Simulation summary

At the GGA-PBEsol level, TiNiCo$_6$ [No. 123] (P4/mmm order with 33% unlike pairs) shows a calculated band gap of 0.00 eV.
According to r²SCAN, Li$_2$MgI$_4$ [No. 74] has a calculated band gap of 2.97 eV.
At the DSH level, 3R β-CuCNS (-1.6% uniaxial strain along [11-20]) shows a calculated band gap of 4.68 eV. Experiment gives CuCNS (β, R3m) an optical gap of 3.6 eV (p-type, absorption edge at 345 nm, diffuse reflectance).
According to HSE, BaCuPS$_4$ [No. 82] (+3% biaxial strain in the (001) plane) has a calculated band gap of 3.41 eV.
According to HSE, MnNbZn6 [P4/mmm] has a calculated band gap of 0.00 eV.
According to GGA-PBEsol, BaAgSi$_6$ [No. 123] (on the lattice of BaAgGa6) has a calculated band gap of 0.00 eV.
At the LDA level, Zr$_2$FeIr [No. 123] shows a calculated band gap of 0.00 eV.
According to PBE0@PBE, ordered CdSe$_{0.2}$Te$_{0.8}$ [No. 82] has a calculated band gap of 1.95 eV. As measured, CdSe0.2Te0.8 (alloy, F-43m) has a band gap of 1.43 eV (photoluminescence).
At the HSE level, AuSbAs [No. 198] shows a calculated band gap of 0.00 eV.
At the HSE06+D3(BJ) level, Hf$_2$NbTe$_6$ [No. 12] shows a calculated band gap of 0.00 eV.
At the HSEsol level, indium mononitride [No. 136] shows a calculated band gap of 0.71 eV. In experiments on InN (wurtzite, P63mc), the band gap is 0.7 eV (298 K, approximate).
At the HSE level, MnAu$_3$Cu [No. 15] shows a calculated band gap of 0.00 eV.
According to DD-RSH-CAM, CsTaF6 [R-3] has a calculated band gap of 13.56 eV.
At the B1WC level, SiC$_2$O$_4$ [No. 15] shows a calculated band gap of 2.69 eV.
According to HSEsol, Y$_3$Ru$_2$In [No. 123] (-1% uniaxial strain along [100]) has a calculated band gap of 0.00 eV.
According to r²SCAN, Ba2ZnWO6 [Fm-3m] (on the lattice of Sr2ZnWO6) has a calculated band gap of 3.27 eV.
According to GW (G0W0@r2SCAN), Al2Ga2BP5 [R3m] (R3m order with 29% unlike pairs) has a calculated band gap of 1.70 eV.
According to r²SCAN, Pb [Pm-3n] has a calculated band gap of 0.00 eV. Measurements on Pb (Fm-3m) find a band gap of 0 eV (a metal, no gap).
According to HSE, ZrAgZn [No. 189] (+1.2% shear strain between [0001] and [1-100]) has a calculated band gap of 0.00 eV.
At the mBJ level, ordered Sc$_{0.75}$Al$_{0.25}$N [No. 10] shows a calculated band gap of 1.22 eV.
According to HSE, Ba$_4$AsCl$_5$ [No. 71] (on the lattice of Ba4AsBr5) has a calculated band gap of 2.41 eV.
According to DD-r2SCANH, SbNO$_2$F$_6$ [No. 65] has a calculated band gap of 10.04 eV.
At the PBEsol+DMFT level, vanadium digermanide [No. 180] (+2.4% biaxial strain in the (11-20) plane) shows a calculated band gap of 0.00 eV.
At the AM05 level, Ag12In3Au [Fmm2] shows a calculated band gap of 0.00 eV.
At the GW (G0W0@PBEsol) level, Rb$_2$TeBr$_2$Cl$_2$I$_2$ [No. 12] (-3% uniaxial strain along [010]) shows a calculated band gap of 3.27 eV.
According to GW (G0W0@PBE), zinc-blende boron nitride (+2% biaxial strain in the (111) plane, other dimensions held) has a calculated band gap of 6.00 eV. Experimentally, unstrained BN (cubic, F-43m) has a band gap of 6.4 eV.
According to r2SCAN+D3(BJ), C8H20AuF6N4P [C2/m] (at 4 GPa) has a calculated band gap of 3.58 eV.
At the HSE level, AgAl$_2$S$_4$ [No. 111] (+1% biaxial strain in the (001) plane) shows a calculated band gap of 0.00 eV.
At the DD-r2SCANH level, K$_2$MgCl$_2$I$_2$ [No. 139] (at 1.5 GPa) shows a calculated band gap of 6.39 eV.
At the HSE06@PBE level, Ga2AlAs3 [I-4m2] (-1.2% biaxial strain in the (001) plane) shows a calculated band gap of 1.73 eV.
According to DD-RSH-CAM, InGaS$_3$ [No. 36] has a calculated band gap of 3.26 eV. Experiment gives InGaS3 (P61) a band gap of 2.73 eV (imaging spectroscopic ellipsometry).
According to HISS, Nb$_6$AlSnC$_2$ [No. 225] has a calculated band gap of 0.00 eV.